First-principles data

tetragonal Nb$_2$Rh$_2$InSb (No. 122) by r2SCAN -> cell parameter a 6.162 Å, lattice parameter c 12.35 Å, ρ$_{calc}$ 8.900 g/cm^3, mean distance to the closest neighbouring atom 2.656 Å, minimum atomic pair distance r$_{min}$ 2.637 Å
A15 Ta3Au (Pm-3n) by SCAN+rVV10 (remark: doubtful: the average over energy may be far from the value at the Fermi level itself, and can even change the other way) -> density of states N(E) averaged over approximately E$_F$ ± 0.4 eV 1.067 states/eV per atom
cubic MgRuNiGa (No. 216), neutral Ni-on-Ga antisite, 32-atom cell, chemical potentials of the pure elements by vdW-DF-cx (remark: doubtful: it includes the strain energy of another functional's geometry) -> formation energy 1.76 eV
tetragonal BaNb$_4$O$_6$ (No. 123), Sr at the Ba position, substitution level 1/4 by HSE06 (remark: doubtful: it includes the strain energy of another functional's geometry) -> substitution energy E$_{sub}$ 0.26 eV
monoclinic Co$_8$Pt$_3$ (No. 12), (100) surface, thickness t = 11.7 Å by r2SCAN -> mean distance to the closest neighbouring atom 2.482 Å, extent of the slab's atomic coordinates along the surface normal 11.21 Å, minimum atomic pair distance r$_{min}$ 2.352 Å
BaTiF$_6$, (11$\bar{2}$0) slab, around 7 angstroms thick, outermost fluorine swapped out for bromine by N12-SX -> electron affinity χ 4.71 eV
tetragonal BaCuSi (No. 129), (100) surface, thickness t = 6.2 Å by r²SCAN+SOC -> density of states N(E) averaged over approximately E$_F$ ± 0.2 eV 0.571 states/eV per atom
rhombohedral Co$_2$Cu$_3$Al$_2$ (No. 160), (11$\bar{2}$0) surface, thickness t = 6.5 Å by r2SCAN -> E$_{surf}$ 1.49 J m⁻²
Sc4Zr5 (I4/mmm) by PBEsol -> density of states N(E) averaged over approximately E$_F$ ± 0.4 eV 1.371 states/eV per atom
YTlSeTe (P-6m2), neutral Se vacancy, 32-atom cell by GW (G₀W₀@r²SCAN) (remark: doubtful) -> theoretical largest eigenvalue gap in the neighborhood of the Fermi level 0.815 eV
monoclinic ZnV$_2$O$_6$ (No. 5), Cr at the Zn position, substitution level 1/4 by PBEsol -> net spin magnetization integrated over the cell 4 Bohr magnetons, largest on-site spin moment 2.369 Bohr magnetons
orthorhombic Sc$_3$Rh (No. 62), (010) surface, thickness t = 4.2 Å by r²SCAN+SOC -> work function Φ 2.77 eV
hexagonal Ta$_2$PtAl$_3$ (No. 194), (10$\bar{1}$0) surface, thickness t = 8.9 Å by PBEsol -> work function Φ 4.11 eV
tetragonal AgLiCdSiSe$_4$ (No. 82) by r2SCAN -> cell volume per atom 24.7 Å³ per atom
tetragonal ZrPd$_2$Si$_2$ (No. 139), neutral interstitial N, 25-atom cell, chemical potentials of the pure elements by HSE06 (remark: doubtful: it includes the strain energy of another functional's geometry) -> formation energy 0.61 eV
Ca3Mg2Al (Cmmm) by LDA -> density of states N(E) averaged over approximately E$_F$ ± 0.4 eV 0.746 states/eV per atom
rhombohedral Ir$_2$RhCoAl$_4$ (No. 166), Ge at the Al position (next to 6 Al, 3 Co, 4 Ir and 1 Rh), substitution level 1/16 by HSE06 (remark: doubtful) -> net spin magnetization integrated over the cell 5.392 Bohr magnetons
hexagonal Ti$_4$SnPN$_2$ (No. 187), (11$\bar{2}$0) surface, thickness t = 7.8 Å by rev-vdW-DF2 (remark: doubtful: it includes the strain energy of another functional's geometry) -> E$_{surf}$ 1.92 J m⁻²
Hf3AlN (Cmcm), Mo substituting for Hf (14-fold site), 1 in 18 by PBEsol -> density of states N(E) averaged over approximately E$_F$ ± 0.4 eV 0.519 states/eV per atom
Zr3In (P63/mmc), Tl substituting for In (site 2 of 2), 1 in 8 by r2SCAN -> density of states N(E) averaged over approximately E$_F$ ± 0.4 eV 0.890 states/eV per atom
chalcopyrite AgInS2 (I-42d), Cr substituting for In, 1 in 10 by HLE17 (remark: doubtful) -> theoretical largest eigenvalue gap in the neighborhood of the Fermi level 0.578 eV [measured: undoped AgInS2 (I-42d): band gap 1.86 eV (300 K, polarized electroreflectance)]
Ta2RuSi2 (C2/m), (001) surface, 7.9 Å film by r2SCAN -> E$_{surf}$ 2.72 J m⁻²
tetragonal Ca$_2$GeSiN$_4$ (No. 82) by r2SCAN -> cell parameter a 5.340 Å, lattice parameter c 7.060 Å
FeCoGa (I4mm), (100) surface, 5.7 Å film by BEEF-vdW -> density of states N(E) averaged over approximately E$_F$ ± 0.2 eV 0.753 states/eV per atom, largest on-site spin moment 2.510 Bohr magnetons
PbO (P63mc), sheet, 1 layer by HISS -> theoretical energy gap 3.74 eV [measured: bulk PbO (phase not stated): band gap 2.8 eV]
tetragonal CsKMg$_2$Sb$_2$ (No. 99), neutral missing Cs atom, 24-atom cell, chemical potentials of the pure elements by LAK (remark: doubtful: it includes the strain energy of another functional's geometry) -> formation energy 1.89 eV
triclinic La$_3$Ag$_3$In (No. 2), (010) surface, thickness t = 11.2 Å by r2SCAN -> density of states N(E) averaged over approximately E$_F$ ± 0.2 eV 1.028 states/eV per atom
orthorhombic Cd$_3$S$_2$Te (No. 44), (010) surface, thickness t = 12.8 Å by r²SCAN+D3(BJ)-ATM+SOC (remark: doubtful: it includes the strain energy of another functional's geometry) -> E$_{surf}$ 0.54 J m⁻²
trigonal HgBi$_2$ (No. 164), (10$\bar{1}$1) surface, thickness t = 9.4 Å by PBEsol -> work function Φ 4.04 eV
monoclinic Mo$_4$Se$_3$Te$_5$ (No. 8) by r²SCAN+rVV10 -> ρ$_{calc}$ 7.295 g/cm^3, mean distance to the closest neighbouring atom 2.617 Å, cell parameter a 28.36 Å, b 3.455 Å, lattice parameter c 5.982 Å, lattice parameter β (conventional cell) 102.2 degrees
cubic Au (No. 225), Hf on a lattice site, substitution level 1/27 by HSEsol -> density of states N(E) averaged over approximately E$_F$ ± 0.4 eV 0.290 states/eV per atom
rhombohedral In$_2$Ga$_2$BAs$_5$ (No. 160), Si at the As position (next to 1 Ga and 3 In), doped with 5% silicon by LDA -> density of states N(E) averaged over approximately E$_F$ ± 0.4 eV 0.101 states/eV per atom